* ordered RuGe0.25Si0.75 [R3], at 8 GPa: DFT (r2SCAN) ΔV/V -3.379 %
* Y2Pt2Cu [Immm]: PET-OMat-S (machine-learned potential) ΔEf -0.97 eV atom⁻¹
* NbPdCu4 [F-43m]: DFT (PBEsol) ρ(300 K) 45.7 μΩ·cm
* NbRuRhAl [I-4m2]: SevenNet-l3i5 (machine-learned potential) lowest optical phonon frequency at Γ (imaginary shown as negative) 88.83 1/cm
* LiTiIrSi [F-43m]: r2SCAN+D3(BJ)-ATM static dielectric constant ε0 28.1
* ordered In0.5Ga0.25Al0.25P [Cm], -3.6% biaxial strain in the (100) plane: DFT (r2SCAN) average volume per atom 21.8 A^3/atom
* ordered PbS0.25Se0.5Te0.25 [C2/m]: DFT (PBEsol) (remark: without LO-TO splitting) maximum zone-center phonon frequency (no LO-TO splitting) 174 1/cm
* Cu2InSb2 [P-3m1], on the lattice of Zn2InSb2: DFT (r2SCAN) product of resistivity and electron mean free path along the c direction 15.87 10⁻¹⁶ Ω m²
* PdPt2Bi2 [R-3m], -2% biaxial strain in the (0001) plane: hybrid DFT (HSE06) average volume per atom 20.8 A^3/atom
* Sc4CS3 [Cmmm]: DFT (PBEsol) ΘD (elastic) 614.7 K
* Ta4Mo [C2/m]: PET-OMAD-S (machine-learned potential) average volume per atom 17.1 A^3/atom
* Rb2AuI [R-3m]: hybrid DFT (HSE06) ΔEf -0.95 eV atom⁻¹
* HOF [P212121]: rVV10 (remark: without LO-TO splitting) maximum zone-center phonon frequency (no LO-TO splitting) 3238 1/cm
* 2H-YCuO2 [P63/mmc], +0.5% biaxial strain in the (0001) plane: TM total energy per atom referenced to zero strain 0.246 meV/atom, mean in-plane stress σ∥ (positive = tensile) 0.880 GPa
* ordered CdTe0.5Se0.5 [P-4m2]: GLLB-SC calculated band-gap energy 1.14 eV
* InB4Sb5 [Imm2]: SevenNet-0 (machine-learned potential) ΘD (elastic) 259.2 K
* LiNbO3-type MgSiO3: DFT (r2SCAN) (remark: without LO-TO splitting) maximum zone-center phonon frequency (no LO-TO splitting) 859 1/cm [observed: MgSiO3 (R-3): highest zone-centre phonon 802 cm⁻¹ (powder, 293 K, Raman spectroscopy)]
* CdFe2SiP [I4mm]: r2SCAN-L ΔEf -0.13 eV atom⁻¹
* W4Nb7Mo [I4/mmm]: DFT (r2SCAN) (remark: without LO-TO splitting) maximum zone-center phonon frequency (no LO-TO splitting) 246 1/cm
* SeAs2O6F2 [P-3]: DFT-LDA conduction-band effective mass 0.64 m0
* NbWMo2Se8 [Pmm2]: rVV10 average volume per atom 21.7 A^3/atom
* ordered Cs0.5K0.5HI2 [I422]: MS2 (remark: doubtful: it includes the strain energy of another functional's geometry) ΔEf -0.87 eV atom⁻¹
* InGa7As8 [R3m]: hybrid DFT (HSE06) calculated Eg^dir 0.906 eV
* SrPdH6 [R-3m], on the lattice of SrNiH6: DFT (PBEsol) lowest optical phonon frequency at Γ (imaginary shown as negative) 113.7 1/cm, mean clamped-ion dielectric constant 6.992, polarization-averaged long-wavelength refractive index 2.644, birefringence (ne − no) 0.067